Computed values

Compound & Symmetry & System & measured & Method & Remark & Result \\
\hline
europium diiodide (EuI$_{2}$) & Pnma, No. 62 & - & - & HSE & - & net moment 2.33 μB per atom \\
CoPd2Ni9 & P4/mmm & - & - & EAM (force field) & without LO-TO splitting & top optical phonon 297 cm⁻¹ \\
Hf$_{2}$Sn$_{3}$S$_{6}$Se$_{4}$ & P3m1, No. 156 & external pressure of 1 GPa & - & rev-vdW-DF2 & - & computed smallest direct gap 1.063 eV \\
SrCuCrS$_{3}$ & P2$_{1}$/m, No. 11 & FM configuration & - & LDA & - & largest spin moment on one atom 2.857 μB \\
Sr$_{2}$BiSbO$_{6}$ & R$\bar{3}$, No. 148 & external pressure of 8 GPa & - & N12-SX & - & computed smallest direct gap 4.425 eV \\
RbMg4As3 & P4/mmm & - & - & DD-RSH-CAM & - & computed smallest direct gap 2.211 eV \\
RhPd3 & C2/m & - & - & PET-OMat-S (machine-learned potential) & - & volume 15.0 Å³ per atom \\
Ca2CuWO6 & C2/m & - & - & r²SCAN & - & volume 11.9 Å³ per atom \\
WAlO4 & Immm & - & WAlO4 (C2/m): volume 9.78 Å³/atom (diffraction) & r²SCAN & - & volume 10.2 Å³ per atom \\
tetragonal SZO & I4/mcm, No. 140 & - & - & GLLB-SC & doubtful & hole mass (harmonic mean over directions) 3.021 m_e \\
CrIr$_{2}$Rh & P4/mmm, No. 123 & - & - & revTPSS & - & net moment 0.32 μB per atom \\
Ti$_{3}$Co$_{2}$Cu$_{2}$ & I4/mmm, No. 139 & external pressure of 12 GPa & - & WC & - & density of states within about 0.2 eV of the Fermi level 0.799 states/eV per atom; largest spin moment on one atom 0.021 μB \\
Heusler HfCo2Sn & Fm-3m & - & density 11.56 g/cm³ (AlCu2Mn type, X-ray density), a = 6.221 Å (polycrystal, powder XRD) & GGA-PBEsol & - & density 11.74 g/cm³; mean distance to the nearest neighbour 2.671 Å; lattice constant a 6.169 Å; mean distance from the Hf site to its 8 nearest neighbours 2.671 Å \\
Ga$_{2}$Al$_{2}$As$_{3}$Sb & R3m, No. 160 & - & - & MS2 & - & computed smallest direct gap 0.478 eV \\
Cd4ZnS5 & I-4m2 & -0.8% biaxial strain in the (001) plane & - & r²SCAN & doubtful & extinction coefficient at 589 nm 0.250 \\
Na$_{4}$HgP$_{2}$ & R$\bar{3}$m, No. 166 & +0.75% uniaxial deformation along [0001] & - & GGA-PBEsol & doubtful & mean electronic relative permittivity 6.077; long-wavelength refractive index (mean over directions) 2.465 \\
Np & P4/nmm & +3% biaxial strain in the (001) plane, other dimensions held & - & r²SCAN & - & density of states within about 0.2 eV of the Fermi level 2.323 states/eV per atom; energy relative to the unstrained cell 60.16 meV/atom; mean in-plane stress, positive in tension 15.88 GPa \\
Zr$_{4}$CoSe$_{8}$ & C2/m, No. 12 & - & - & r²SCAN & - & net moment 0.14 μB per atom \\
TaRh$_{2}$ & Immm, No. 71 & - & - & HSE & - & computed band gap 0.00 eV \\
Ru$_{5}$Au & P4/mmm, No. 123 & lattice parameters set to Pt$_{5}$Au values & - & LDA & - & density of states within about 0.2 eV of the Fermi level 1.204 states/eV per atom \\
Ta$_{2}$Ir$_{5}$Rh & Amm2, No. 38 & - & - & GGA-PBEsol & - & computed band gap 0.00 eV \\
Al$_{4}$N$_{3}$P & R3m, No. 160 & - & - & r²SCAN+rVV10 & - & density of states within about 0.2 eV of the Fermi level 0.090 states/eV per atom \\
Al4N2AsSb & P3m1 & at 10 GPa & - & vdW-DF-C09 & - & density of states within about 0.2 eV of the Fermi level 0.248 states/eV per atom \\
LuOH & F-43m & - & - & PBEsol+D3(BJ) & - & energy of formation -2.35 eV per atom \\
CdS & R-3m & - & CdS (greenockite, P63mc): band gap 2.4 eV & M06-SX & - & computed smallest direct gap 2.099 eV \\
TiV$_{2}$W & Immm, No. 71 & - & - & LDA & - & density of states within about 0.2 eV of the Fermi level 1.390 states/eV per atom; mean Fermi velocity 3.117 10⁵ m/s \\
KInS$_{2}$ & Pna2$_{1}$, No. 33 & - & - & PET-OMat-S (machine-learned potential) & without LO-TO splitting & top optical phonon 338 cm⁻¹ \\
Ag$_{4}$Co & Ibam, No. 72 & -0.75% uniaxial deformation along [100] & - & optB88-vdW & - & net moment 0.31 μB per atom \\
Mo2N & I41/amd & - & - & vdW-DF-cx & - & density of states within about 0.2 eV of the Fermi level 0.707 states/eV per atom \\
chalcopyrite-type CuPN$_{2}$ & - & -0.8% isotropic strain within the (100) plane & - & GLLB-SC & - & mean electron mass 0.43 electron masses \\
Ti$_{4}$TaCrC$_{4}$ & P3m1, No. 156 & - & - & HSE & doubtful & volume 12.0 Å³ per atom \\
CrFe2Ni9 & P4/mmm & - & - & HSE & - & volume 11.3 Å³ per atom \\